Comparing methods with experiment: band gap

### SnCl2 (Pnma)
| source | value | notes |
|---|---|---|
| DFT-PBE | 3.13 eV | calculated |
| lab | 3.9 eV | - |

### YNi4B (P6/mmm)
| source | value | notes |
|---|---|---|
| DFT-PBEsol | 0.00 eV | calculated |
| rev-vdW-DF2 | 0.00 eV | calculated |
| DFT (LDA) | 0.00 eV | calculated |
| DFT-PBE | 0.00 eV | calculated |
| LAK | 0.00 eV | calculated |
| DFT (r2SCAN) | 0.00 eV | calculated |
| SCAN | 0.00 eV | calculated |
| optB88-vdW | 0.00 eV | calculated |
| lab | 0 eV | a metal, no gap |

### CrB-type ThPt
| source | value | notes |
|---|---|---|
| AM05 | 0.00 eV | calculated |
| DFT-PBEsol | 0.00 eV | calculated |
| LDA (VWN) | 0.00 eV | calculated |
| DFT (r2SCAN) | 0.00 eV | calculated |
| r2SCAN+rVV10 | 0.00 eV | calculated |
| DFT-PBE | 0.00 eV | calculated |
| lab | 0 eV | B_f, a metal, no gap |

### 4Ha-NbSe2
| source | value | notes |
|---|---|---|
| PBEsol+DMFT | 0.00 eV | calculated |
| DFT (LDA) | 0.00 eV | calculated |
| r2SCAN+rVV10 | 0.00 eV | calculated |
| DFT-PBEsol | 0.00 eV | calculated |
| LDA+SOC | 0.00 eV | calculated |
| DFT (r2SCAN) | 0.00 eV | calculated |
| SCAN+rVV10 | 0.00 eV | calculated |
| rev-vdW-DF2 | 0.00 eV | calculated |
| lab | 0 eV | a metal, no gap |